Simulation summary

| compound | space group | case | experiment | theory | remark | result |
|---|---|---|---|---|---|---|
| Tl2TaNbO6 | P4/mmm | +3% axial strain along [110] at fixed cross-section | - | DFT (LDA) | doubtful: it includes the strain energy of another functional's geometry | energy relative to the unstrained cell 22.30 meV/atom |
| HfRuN2 | P3m1 | - | - | DFT-PBEsol | - | mean Fermi velocity 2.683 10⁵ m/s |
| Ca3FeTa2O9 | C2 | - | - | PBE+U | - | formation energy -3.20 eV/atom |
| HfZr2Se6 | C2/m | +2.4% axial strain along [100] at fixed cross-section | - | HSE06@PBE | - | calculated band gap 0.98 eV |
| Al7P4As3 | R3m | R3m site ordering, fraction of unlike pairs = 14% | - | PET-OMAD-S (machine-learned potential) | - | formation energy -0.50 eV/atom |
| KInTe2 | I4/mcm | (110) plane strained biaxially by +3% | unstrained KInTe2 (I4/mcm): volume 33.53 Å³/atom (diffraction) | PET-MAD-S 1.6 (machine-learned potential) | - | volume 36.5 Å³/atom |
| CuWSe4 | P2/m | - | - | PET-OMat-S (machine-learned potential) | doubtful: it includes the strain energy of another functional's geometry | formation energy -0.14 eV/atom |
| trigonal Te | P3121 | at a pressure of 1.5 GPa | - | PBE+D3(BJ) | - | lowest optical phonon at the zone centre (negative if imaginary) 78.59 cm⁻¹ |
| WMoS4 | - | two-dimensional crystal, uniaxial Δa/a0 = +1.5%, with a the shortest lattice vector | - | DFT-HSE06 | - | calculated band gap 2.15 eV |
| TaVO5 | Cmmm | at a pressure of 3 GPa | TaVO5 (Pnma) at ambient pressure: volume 16.19 Å³/atom (diffraction) | DFT-PBEsol | - | volume 16.7 Å³/atom |
| In6P5As | C222 | - | - | GFN1-xTB (tight binding) | - | bulk modulus 65 GPa |
| Pb3ZrTi2O9 | Pm | - | - | DFT-PBEsol | - | volume 13.2 Å³/atom |
| Hg5S4Se | R3m | at a pressure of 6 GPa | - | Stillinger-Weber (force field) | - | volume 23.7 Å³/atom |
| MgCuPCl | P4/mmm | - | - | DFT-r2SCAN | - | volume 17.3 Å³/atom |
| InAl3N4 | Pm | (001) plane strained biaxially by +4.5% | - | GW (G0W0 from PBE) | - | calculated band gap 2.86 eV |
| PtAuNi2Si2 | P3m1 | (0001) plane strained biaxially by -0.5% | - | PET-OMAD-S (machine-learned potential) | - | energy relative to the unstrained cell 0.508 meV/atom; mean in-plane stress, positive in tension -1.200 GPa |